{"formula": "ordered Hf0.5Zr0.5O2", "sg": "#7", "case": "(001) plane strained biaxially by -3%", "xc": "PBE", "volume [Å3/atom]": 11.5}
{"formula": "CsCuI3", "sg": "#194", "xc": "SevenNet-l3i5 (machine-learned potential)", "volume [Å3/atom]": 39.8}
{"formula": "TaHf5", "sg": "#189", "xc": "r²SCAN", "volume [Å3/atom]": 21.5}
{"formula": "PbSi3C2Ge2", "sg": "R3m", "xc": "PBEsol", "volume [Å3/atom]": 16.2}
{"formula": "Sn3GeSi2N8", "sg": "Pm", "case": "-0.75% biaxial strain in the (001) plane", "xc": "PBE", "volume [Å3/atom]": 13.8}
{"formula": "Sr2NbRuO6", "sg": "#12", "xc": "PBE", "volume [Å3/atom]": 13.0}
{"formula": "NbMoPt2", "sg": "#6", "case": "(001) plane strained biaxially by +2%", "xc": "PBEsol", "volume [Å3/atom]": 15.8}
{"formula": "Ce3ZrO8", "sg": "#12", "case": "(100) plane strained biaxially by +0.75%", "xc": "PBEsol", "volume [Å3/atom]": 12.6}
{"formula": "CdO", "sg": "#136", "xc": "PBEsol", "volume [Å3/atom]": 17.0, "experiment": "CdO (Fm-3m): volume = 12.95 Å³/atom (diffraction)"}
{"formula": "MgZn2O3", "sg": "I-4m2", "case": "+0.5% biaxial strain in the (100) plane", "xc": "PBEsol", "volume [Å3/atom]": 11.9}
{"formula": "AuCuSn2", "sg": "#162", "case": "-1.2% strain applied along the [1-100] axis", "xc": "PET-OMat-S (machine-learned potential)", "volume [Å3/atom]": 21.6}
{"formula": "B2 TaRu", "xc": "optB88-vdW", "volume [Å3/atom]": 16.0, "experiment": "volume = 16.19 Å³/atom (diffraction)"}
{"formula": "lanarkite-type Pb2MoO5", "xc": "PBEsol", "volume [Å3/atom]": 17.3, "experiment": "volume = 17.19 Å³/atom (293 K, diffraction)"}
{"formula": "HgZn3Te4", "sg": "P3m1", "xc": "PBE+D3", "volume [Å3/atom]": 30.5}
{"formula": "β1-Cu3Al", "sg": "Fm-3m", "xc": "PBE", "volume [Å3/atom]": 12.5}
{"formula": "ordered WS1.5Te0.5", "sg": "#44", "xc": "rev-vdW-DF2", "volume [Å3/atom]": 20.4}
{"formula": "TiTaNbN3", "sg": "#44", "case": "(010) plane strained biaxially by +1.2%", "xc": "LDA", "volume [Å3/atom]": 10.2}
{"formula": "MoSSe", "sg": "#187", "xc": "LDA", "volume [Å3/atom]": 18.2}
{"formula": "ordered Ba0.5Ca0.5TiO3", "sg": "#123", "xc": "rigid-ion Morse (force field)", "volume [Å3/atom]": 12.1}
{"formula": "wurtzite-derived beta-CuGaO2", "xc": "PBEsol", "volume [Å3/atom]": 11.7, "experiment": "volume = 11.90 Å³/atom (293 K, diffraction)"}
{"formula": "Ga2In3AlN6", "sg": "#38", "xc": "PET-MAD-S 1.6 (machine-learned potential)", "volume [Å3/atom]": 10.9}
{"formula": "CdC6", "sg": "#191", "case": "under an applied pressure of 6 GPa", "xc": "PET-OMat-S (machine-learned potential)", "volume [Å3/atom]": 13.5}
{"formula": "ordered HgSe0.75Te0.25", "sg": "#156", "xc": "SevenNet-0 (machine-learned potential)", "volume [Å3/atom]": 32.4}
{"formula": "Y2BiSbO7", "sg": "#74", "xc": "PBE", "volume [Å3/atom]": 14.1}